AuPt2Zn (I-4m2)
functional: HISS
volume: 15 Å³ per atom

MgYAuGa (F-43m)
functional: MACE-MPA-0 (machine-learned potential)
volume: 21 Å³ per atom

Hf3SnS8 (P2)
functional: PET-OMAD-S (machine-learned potential)
volume: 21 Å³ per atom

B1 zinc(II) oxide
functional: r²SCAN
volume: 10 Å³ per atom
experiment: ZnO (P63mc): volume = 11.90 Å³/atom (293 K, diffraction)

monoclinic ordered GaAs0.5Sb0.5 (Cm), uniaxially strained by -1.5% along [100]
functional: DFT-LDA
volume: 25 Å³ per atom

tetragonal InSb (indium(III) antimonide) (P4_2/mnm)
functional: PET-OMat-S (machine-learned potential)
volume: 39 Å³ per atom
experiment: InSb (F-43m): volume = 34.12 Å³/atom (diffraction)

rhombohedral CaSrBiAsO6 (R3)
functional: HSE
volume: 13 Å³ per atom

Hf2IrCo3 (R-3m)
functional: r²SCAN+rVV10
remark: doubtful: the cells may be in different spin or electronic states, so their differences needn't come from the stated change
volume: 14 Å³ per atom

monoclinic Mg2HfZrN4 (P2/m), biaxial ε_∥ = +3.6%, (010) plane
functional: MS1
volume: 12 Å³ per atom

tetragonal HfPd (P4/nmm)
functional: HISS
volume: 18 Å³ per atom

W3VCN (Imm2)
functional: r²SCAN
volume: 12 Å³ per atom

triclinic AuPSe4 (P-1)
functional: optB88-vdW
volume: 29 Å³ per atom

HgZn3S4 (P-43m)
functional: Stillinger-Weber (force field)
volume: 21 Å³ per atom

CrB-type nickel monoboride
functional: GGA-PBEsol
volume: 8 Å³ per atom
experiment: volume = 8.02 Å³/atom (diffraction)

monoclinic CaFeOS (P2_1), biaxial ε_∥ = +1.2%, (100) plane
functional: r²SCAN
volume: 18 Å³ per atom
experiment: unstrained CaFeOS (P63mc): volume = 17.29 Å³/atom (293 K, diffraction)

triclinic Sn2Pb3GeTe6 (P1)
functional: SevenNet-l3i5 (machine-learned potential)
volume: 33 Å³ per atom